When Hf2ZnN [P63/mmc, no. 194] (pressurized to 3 GPa) is calculated with r2SCAN meta-GGA, the lattice constant a is 3.203 Å, the lattice constant c is 13.72 Å, the density is 11.89 g/cm³, the mean distance to the nearest neighbour is 2.386 Å, the shortest distance from Zn to its first shell of neighbours is 2.870 Å and the longest distance from Zn to its first shell of neighbours is 3.203 Å.

We ran r2SCAN meta-GGA on HfTaSi [P4/nmm, no. 129] and found that its lattice constant a is 3.805 Å, its lattice constant c is 7.338 Å, its density is 12.12 g/cm³, its mean distance to the nearest neighbour is 2.718 Å and its shortest distance from Ta to another atom is 2.690 Å.

We ran r2SCAN meta-GGA on Zr6NiGa2 [P-62m] and found that its lattice constant a is 7.820 Å, its lattice constant c is 3.387 Å, its density is 6.900 g/cm³, its mean distance to the nearest neighbour is 2.778 Å, its shortest distance from Zr to its first shell of neighbours is 2.603 Å and its longest distance from Zr to its first shell of neighbours is 3.387 Å.

When Mg2BC2 [I4/mmm, no. 139] is calculated with DFT (PBEsol), the lattice constant a is 3.234 Å, the lattice constant c is 10.93 Å, the density is 2.425 g/cm³ and the mean distance to the nearest neighbour is 1.772 Å.

We ran DFT (PBEsol) on NaTlSe2S [Cm, no. 8] and found that its lattice constant a is 8.850 Å, its lattice constant b is 7.344 Å, its lattice constant c is 4.241 Å, its density is 5.249 g/cm³, its mean distance to the nearest neighbour is 2.554 Å and its mean distance from S to its nearest neighbour is 2.274 Å.

When GdYIr3Ga [R3m, no. 160] is calculated with DFT (PBEsol), the lattice constant a is 5.507 Å, the lattice constant c is 12.04 Å, the density is 14.06 g/cm³, the mean distance to the nearest neighbour is 2.692 Å, the shortest distance from Y to its first shell of neighbours is 2.963 Å and the longest distance from Y to its first shell of neighbours is 3.326 Å.

We ran rVV10 on massicot (PbO) and found that its lattice constant a is 5.917 Å, its lattice constant b is 5.565 Å, its lattice constant c is 4.851 Å, its density is 9.280 g/cm³, its mean distance to the nearest neighbour is 2.284 Å and its mean distance from O to its 4 nearest neighbours is 2.409 Å. When PbO (Pbcm) is measured, a = 5.876 Å (diffraction, on the paper's own axes) and the density is 9.64 g/cm³ (massicot (orthorhombic)).

We ran r2SCAN meta-GGA on Hf6PtAl2 [P-62m, no. 189] (pressurized to 8 GPa) and found that its lattice constant a is 7.782 Å, its lattice constant c is 3.269 Å, its density is 12.79 g/cm³, its mean distance to the nearest neighbour is 2.784 Å, its shortest distance from Pt to its first shell of neighbours is 2.661 Å and its longest distance from Pt to its first shell of neighbours is 2.661 Å. Experiment gives Hf6PtAl2 (P-62m) at ambient pressure a = 7.905, c = 3.344 Å (polycrystal, X-ray powder diffraction).

We ran r2SCAN meta-GGA on MgCu2GeTe4 [I-42m, no. 121] (pressurized to 2 GPa) and found that its lattice constant a is 6.096 Å, its lattice constant c is 11.80 Å, its density is 5.559 g/cm³, its mean distance to the nearest neighbour is 2.579 Å, its shortest distance from Ge to its first shell of neighbours is 2.610 Å and its longest distance from Ge to its first shell of neighbours is 2.610 Å.

We ran r2SCAN meta-GGA on HfPdIn [P63/mmc, no. 194] and found that its lattice constant a is 4.705 Å, its lattice constant c is 5.867 Å, its density is 11.80 g/cm³ and its mean distance to the nearest neighbour is 2.789 Å.

When CsKNa2Te2 [P-3m1, no. 164] is calculated with DFT (PBEsol), the lattice constant a is 5.349 Å, the lattice constant c is 8.825 Å, the density is 3.593 g/cm³ and the mean distance to the nearest neighbour is 3.313 Å.

We ran r2SCAN meta-GGA on TaNbCo3Cu [R3m] and found that its lattice constant a is 4.789 Å, its lattice constant c is 11.44 Å, its density is 11.28 g/cm³, its mean distance to the nearest neighbour is 2.483 Å, its shortest distance from Nb to its first shell of neighbours is 2.725 Å and its longest distance from Nb to its first shell of neighbours is 2.915 Å.